AsNbS₄ (I4̄)
functional: PBE+D3(BJ)
calculated direct band gap: 0.497 eV

NaCd (Pmmn), +2.4% uniaxial strain along [100]
functional: PBEsol
DOS near EF (about ±0.2 eV): 0.400 states/eV per atom
strain energy Es: 1.555 meV/atom
uniaxial stress σ (positive in tension): 0.833 GPa

Ag₃Cu₃Sn₂ (Pm)
functional: PBEsol
ΔHf: 0.0 eV/atom

SiO₂ (P6₂22), +2% biaxial strain in the (11-20) plane
functional: r²SCAN
perpendicular strain ε⊥ along the (112̄0) normal: -2.043 %

AgO₂ (Fd3̄m), on the lattice of CuO2
functional: PBEsol
remark: doubtful
DOS near EF (about ±0.4 eV): 1.021 states/eV per atom

Y₂ScBiO₆ (R3), on the lattice of La2ScBiO6
functional: PBEsol
average nearest-neighbor distance: 2.239 angstrom
⟨dNN⟩ (Y site, 6-fold coordination): 2.327 angstrom

AlB₃N₃P (Cm), +3% biaxial strain in the (001) plane
functional: PBEsol
calculated direct band gap: 1.558 eV

RhRu₄ (R3̄m), on the lattice of RhCo4
functional: PBEsol
average nearest-neighbor distance: 2.489 angstrom
⟨dNN⟩ (Ru site, 12-fold coordination): 2.516 angstrom

α-GaAsO₄, +1.5% biaxial strain in the (11-20) plane
functional: PBE
average electron effective mass: 0.45 m0

TaMoO4 (P-421m)
functional: PBEsol
volumetric mass density: 8.345 g/cm³
average nearest-neighbor distance: 1.986 angstrom
unit-cell edge length a: 4.899 angstrom
unit-cell parameter c: 5.653 angstrom
⟨dNN⟩ (Mo site, 6-fold coordination): 2.011 angstrom

GeZrO₃ (I4/m), at 0.5 GPa
functional: rev-vdW-DF2
ΔV/V0: -2.265 %

westerveldite (FeAs), -2.4% biaxial strain in the (010) plane
functional: PBE
largest local magnetic moment (spin contribution): 1.016 μB
mean biaxial stress (tension positive): -6.502 GPa
experiment: unstrained FeAs (MnP type, Pnma): ordered moment 0.5 μB (for Fe, double helix magnetic order)

TiF (P4₂/mmc), at 10 GPa
functional: LDA
unit-cell edge length a: 3.354 angstrom
unit-cell parameter c: 4.288 angstrom
volumetric mass density: 4.603 g/cm³
average nearest-neighbor distance: 1.990 angstrom
⟨dNN⟩ (F site, 4-fold coordination): 1.990 angstrom

YCd4SbO4 (P4/mmm)
functional: PBE
volumetric mass density: 6.518 g/cm³
average nearest-neighbor distance: 2.340 angstrom
unit-cell edge length a: 4.747 angstrom
unit-cell parameter c: 8.188 angstrom
⟨dNN⟩ (Sb site, 8-fold coordination): 2.980 angstrom

Sc₃In₂AlN₆ (C2/m), +3% biaxial strain in the (001) plane, other dimensions held
functional: PBE
calculated E_gap: 1.6 eV

IrNi₃Ge₂Si₂ (Pm)
functional: PBEsol
unit-cell edge length a: 5.301 angstrom
cell parameter along the b axis: 3.393 angstrom
unit-cell parameter c: 5.827 angstrom
volumetric mass density: 9.028 g/cm³
average nearest-neighbor distance: 2.328 angstrom
∠(a, c) of the conventional cell: 90.25 deg

NbC (P63/mmc)
functional: PBEsol
average volume per atom: 13 Å3/atom
experiment: NbC (Fm-3m): volume 11.16 Å³/atom (diffraction)

TiSnS₄ (I4̄)
functional: PET-OMAD-S (machine-learned potential)
G_VRH: 8.85 GPa
E_Hill: 21.58 GPa
single-crystal elastic constant C11: 21.34 GPa
single-crystal elastic constant C12: 1.37 GPa
single-crystal elastic constant C13: 13.81 GPa
single-crystal elastic constant C33: 31.30 GPa

Ta₂Nb₃N₅ (P6̄m2), -2.25% biaxial strain in the (0001) plane, other dimensions held
functional: PW91
remark: doubtful
DOS near EF (about ±0.2 eV): 0.073 states/eV per atom

In₂NP (P6̄m2)
functional: PBE+D3
remark: doubtful
DOS near EF (about ±0.2 eV): 0.185 states/eV per atom

Hf₃Zr₂S₅Te₅ (P3m1), +1.5% biaxial strain in the (0001) plane, other dimensions held
functional: PBE+D3(BJ)
strain energy Es: 4.054 meV/atom
mean biaxial stress (tension positive): 1.792 GPa

Ca₄PSbO (Amm2), Amm2 order with 67% unlike pairs
functional: PBEsol+D3(BJ)
remark: doubtful: it includes the strain energy of another functional's geometry
configurational energy (I4mm ordering taken as zero): 5.351 meV/atom

MnPS₃ (C2/m), -1% biaxial strain in the (001) plane
functional: r²SCAN
calculated E_gap: 1.6 eV
experiment: unstrained MnPS3 (layered MPS3 structure, C2/m): band gap 2.94 eV (5 K, optical)

antifluorite Mg₂Sn (Fm3̄m)
functional: LDA
remark: doubtful
DOS near EF (about ±0.2 eV): 0.084 states/eV per atom